Calculated properties

1. WGa2 (space group P63/mmc): MACE-MPA-0 (machine-learned potential) bulk modulus B$_{0}$ 134 GPa
2. MgCdZn3O5 (space group R3m): SevenNet-l3i5+D3(BJ) (machine-learned potential) bulk modulus B$_{0}$ 127 GPa
3. c-hafnium dioxide: MACE-MPA-0 (machine-learned potential) bulk modulus B$_{0}$ 248 GPa [measured: HfO2 (PbCl2 type, Pnma): bulk modulus = 340 GPa]
4. Cd3 Mg1 O6 Zn2 (space group Cm): SevenNet-l3i5 (machine-learned potential) bulk modulus B$_{0}$ 105 GPa
5. Ta1 Te2 V1 (space group R$\bar{3}$m): SevenNet-l3i5 (machine-learned potential) (remark: doubtful: it relaxed to a cell whose proportions differ from the given one's by over 8%) bulk modulus B$_{0}$ 98 GPa
6. Ge1 Ni2 Si1 (space group Pmc2$_{1}$): PET-OMat-S (machine-learned potential) bulk modulus B$_{0}$ 148 GPa
7. N3 Sc2 Y1 (space group P$\bar{3}$m1): PET-MAD-S 1.6 (machine-learned potential) bulk modulus B$_{0}$ 171 GPa
8. Y2InN3 (space group P-3m1): PET-MAD-S 1.6 (machine-learned potential) bulk modulus B$_{0}$ 154 GPa
9. ferric arsenate (FeAsO$_{4}$) (space group Cmcm): PET-OMat-S (machine-learned potential) bulk modulus B$_{0}$ 85 GPa
10. Cd1 O8 Sc4 Zn1 (space group F$\bar{4}$3m): MACE-MPA-0+D3(BJ) (machine-learned potential) bulk modulus B$_{0}$ 156 GPa
11. Hf1 O6 Pb1 Sr2 (space group Fm$\bar{3}$m): r2SCAN bulk modulus B$_{0}$ 153 GPa
12. B2 nickel monosilicide: PBE bulk modulus B$_{0}$ 172 GPa [measured: NiSi (Pnma): bulk modulus = 165 GPa (powder, 300 K, synchrotron X-ray diffraction in a diamond anvil cell)]
13. Cs1 F4 Sc1 (space group I$\bar{4}$m2), on the lattice of CsGaF4: SevenNet-l3i5 (machine-learned potential) bulk modulus B$_{0}$ 16 GPa
14. wurtzite zinc(II) oxide (space group P6$_{3}$mc): PET-MAD-S 1.6+D3(BJ) (machine-learned potential) bulk modulus B$_{0}$ 151 GPa [measured: bulk modulus = 142.6 GPa (zincite, single crystal, 298 K, adiabatic, constant electric field)]
15. Cd1 Mg1 Te2 (space group I$\bar{4}$2d): SevenNet-l3i5+D3(BJ) (machine-learned potential) bulk modulus B$_{0}$ 39 GPa
16. Al2 S1 Se1 (space group P$\bar{6}$m2): rev-vdW-DF2 bulk modulus B$_{0}$ 33 GPa
17. I2 K2 Na2 O1 (space group I4/mmm): SevenNet-l3i5 (machine-learned potential) bulk modulus B$_{0}$ 17 GPa
18. Fe1 Ru1 Se4 (space group P2/m): MACE-MPA-0 (machine-learned potential) bulk modulus B$_{0}$ 114 GPa
19. Ba1 Cu3 Ga4 (space group P4/mmm): PET-OMat-S (machine-learned potential) bulk modulus B$_{0}$ 56 GPa
20. Cd4 S2 Se1 Te1 (space group Pm): PET-OMAD-S (machine-learned potential) bulk modulus B$_{0}$ 52 GPa
21. La2 O6 Pb1 Sn1 (space group R$\bar{3}$): MACE-MPA-0+D3(BJ) (machine-learned potential) bulk modulus B$_{0}$ 83 GPa
22. In3GaAs4 (space group Amm2): PBEsol bulk modulus B$_{0}$ 58 GPa
23. S1 Se1 Zn2 (space group R3m): PW91 bulk modulus B$_{0}$ 68 GPa
24. Mo2 N3 V1 (space group Cmc2$_{1}$): MACE-MPA-0 (machine-learned potential) bulk modulus B$_{0}$ 346 GPa